In7P5As2 (Imm2), Imm2 order with 43% unlike pairs by SCAN (remark: doubtful: it includes the strain energy of another functional's geometry) → energy relative to the Imm2 order with 29% unlike pairs 0.594 meV/atom
LaLuAl₂O₆ (lanthanum lutetium aluminum oxide) (I4̄2m) by DFT-PBEsol → lattice constant a 5.230 Å, lattice constant c 7.504 Å, density 7.505 g/cm³, mean distance to the nearest neighbour 1.983 Å, shortest distance from Lu to its first shell of neighbours 2.256 Å, longest distance from Lu to its first shell of neighbours 2.256 Å
TaWC2 (R-3m) by PET-OMat-S (machine-learned potential) → volume 11 Å³/atom
GeSc₂Te₄ (Cmme) by PET-OMat-S (machine-learned potential) → energy of formation -0.8 eV/atom
SnGe3Si2N8 (Pm), -1.5% uniaxial strain along [100] by DFT-PBEsol → volume 12 Å³/atom
nordenskiöldine (CaB₂SnO₆) by DFT-PBE (remark: doubtful) → hole mass (harmonic mean over directions) 2.643 m_e
InGa₃N₄ (indium gallium nitride) (Cm), under biaxial strain of +3% in the (100) plane by DFT-PBEsol → longest distance from Ga to its first shell of neighbours 2.063 Å, strain normal to the (100) plane -1.702 %
RuNiAl2 (P4/mmm), -1% biaxial strain in the (001) plane by DFT-r2SCAN → density of states within about 0.2 eV of the Fermi level 0.329 states/eV per atom, mean Fermi velocity 5.591 10⁵ m/s
PtNi3Ge4 (P4/mmm), at 5 GPa by PET-OMat-S (machine-learned potential) → volume 13 Å³/atom
HfSnO₄ (hafnium tin oxide) (Cmmm), -1% uniaxial deformation along [001] by PET-OMat-S (machine-learned potential) → lowest optical phonon at the zone centre (negative if imaginary) 59.50 cm⁻¹
InAlPAs (R3m) by DFT (LDA) → hole mass (harmonic mean over directions) 0.187 m_e
SiO₂ (C222₁), under biaxial strain of -3% in the (100) plane by non-SCC DFTB (tight binding) → volume 13 Å³/atom; vs measured: unstrained SiO2 (C2221): volume 15.08 Å³/atom (diffraction)
Ge₂BiSbTe₅ (Cm) by DFT-PBE (remark: doubtful: the gap is so narrow that the bands may be crossed or inverted) → calculated smallest direct gap 0.293 eV
GdNiAg12 (Fm-3c) by PBE+U → largest spin moment on one atom 7.000 μB
rhombohedral TiBaO₃ by DFT-HSE06 → calculated smallest direct gap 4.537 eV; vs measured: TiBaO3 (tetragonal, P4mm): smallest direct gap 3.13 eV (single crystal, 298 K, from k^2 extrapolation, optical absorption edge)
AuF₂ (gold fluoride), two-dimensional structure by DFT-r2SCAN (remark: doubtful) → mean distance to the nearest neighbour 2.086 Å, height between the outermost atoms 1.537 Å, lattice constant a 4.403 Å